Calculated properties

According to PW91, rhombohedral TiHf6C7 [R-3m] has a DOS within ~0.4 eV of EF of 0.156 states/eV per atom.
According to PBEsol, AlH3 [R-3c] (-2.25% biaxial strain in the (10-10) plane) has a lowest q = 0 optical phonon frequency ν_opt (minus sign if imaginary) of 288.3 1/cm, an average high-frequency dielectric constant of 5.176 and a direction-averaged n(0) of 2.275.
At the optB86b-vdW level, tetragonal BiTh2N2 [I4/mmm] (at p = 2 GPa) shows a DOS within ~0.2 eV of EF of 0.184 states/eV per atom.
At the PBE level, tetragonal SnZrBa2O6 [P4/mmm] (P = 8 GPa, initial space group P4/mmm) shows a calculated min. direct gap of 4.243 eV. Experiment gives BaZr0.5Sn0.5O3 (alloy, Pm-3m) at ambient pressure a band gap of 4.2 eV (UV-vis diffuse reflectance at room temperature).
At the optB86b-vdW level, tetragonal RuSnSr2O6 [I4/m] (remark: doubtful: it includes the strain energy of another functional's geometry) shows an E_form of -2.2 eV atom⁻¹.
At the MACE-MPA-0 (machine-learned potential) level, orthorhombic PtIrTaW [Pmm2] shows a cell volume per atom of 16 A^3/atom.
At the PBE level, orthorhombic NbTa3C4 [Pmm2] (uniaxially strained by +1.5% along [001]) shows a maximum distance from Nb to its first-shell neighbors of 2.299 Å and an average transverse strain of -0.305 %.
According to WC, tetragonal SiZr2TiO8 [I-4] has an electron effective mass of 2.13 m_0.
At the PET-OMat-S (machine-learned potential) level, orthorhombic Pd2FeMn [Pmmm] shows a compression modulus of 151 GPa.
At the LAK level, cubic metallic silver [Fm-3m] shows a DOS within ~0.2 eV of EF of 0.274 states/eV per atom and an average electron speed at the Fermi level of 14.45 10⁵ m/s.
At the r2SCAN level, monoclinic NbHfO4 [P21/c] (remark: doubtful) shows a DOS within ~0.4 eV of EF of 0.509 states/eV per atom.
According to LAK, hexagonal V3Ta2Si [P63/mmc] ((0001) plane strained biaxially by +4.5%) has a DOS within ~0.4 eV of EF of 0.883 states/eV per atom.
According to PBEsol+D3, wurtzite zinc monosulfide has an electron effective mass of 0.18 m_0. Measurements on it find an electron mass of 0.28 m_e (experimental value quoted from Madelung's 1992 compilation).
According to PBE+U, NaMoV5O15 [Cm] has an a-axis lattice constant of 16.00 Å, a lattice parameter b of 3.737 Å, a c lattice constant of 10.29 Å and a cell angle beta (conventional cell) of 109.7 deg.
At the PBE+D3(BJ) level, trigonal Cd3Se2Te [P-3m1] shows a compression modulus of 62 GPa.
According to PW91, rhombohedral Zn12MoW [R-3m] ((0001) plane strained biaxially by -3%) has a highest spin magnetic moment among all atomic sites of 0.165 μ_B, an E_strained − E_unstrained of 25.53 meV/atom and an avg. in-plane stress (+ = tension) of -9.334 GPa.
According to PBEsol, Ag2Mn2AsSb [P4mm] has a DOS within ~0.2 eV of EF of 0.375 states/eV per atom, a spin polarisation in the vicinity of the Fermi level of 5.21 % and a highest spin magnetic moment among all atomic sites of 3.623 μ_B.
At the PBE level, Zn2Sn2P3As [C2] (+2% biaxial strain in the (010) plane) (remark: doubtful: the gap is so narrow that the bands may be inverted) shows an electron effective mass of 0.03 m_0.
At the Vashishta (force field) level, 14H-carborundum [P3m1] shows a cell volume per atom of 10 A^3/atom. In experiments on it, the volume is 10.35 Å³/atom (diffraction).
At the HSE06@PBE level, tetragonal TaSbO5 [I4mm] shows a calculated band-gap energy of 3.9 eV.
According to r2SCAN, tetragonal Al2Ni3Mn [P4/mmm] (uniaxial [100] strain of -2.25%, laterally clamped) has a DOS within ~0.2 eV of EF of 0.468 states/eV per atom, a spin polarisation in the vicinity of the Fermi level of -24.93 % and a highest spin magnetic moment among all atomic sites of 3.718 μ_B.
According to PBE+D3(BJ), ReSTe [R3m] has an E_form of -0.1 eV atom⁻¹.
At the PBEsol level, rhombohedral yttrium orthoscandate [R-3c] shows a D_calc of 4.910 g/cm^3, an average nearest-neighbor distance of 2.094 Å, an a-axis lattice constant of 5.618 Å, a c lattice constant of 13.50 Å and an average of the 3 shortest interatomic distances from the Y site of 2.173 Å. When YScO3 (perovskite, Pnma) is measured, the density is 4.931 g/cm³ (from unit-cell volume).
At the PBEsol level, an ultrathin sheet of MoSeTe (in-plane εxx = εyy = +1%) shows a lowest q = 0 optical phonon frequency ν_opt (minus sign if imaginary) of 137.0 1/cm.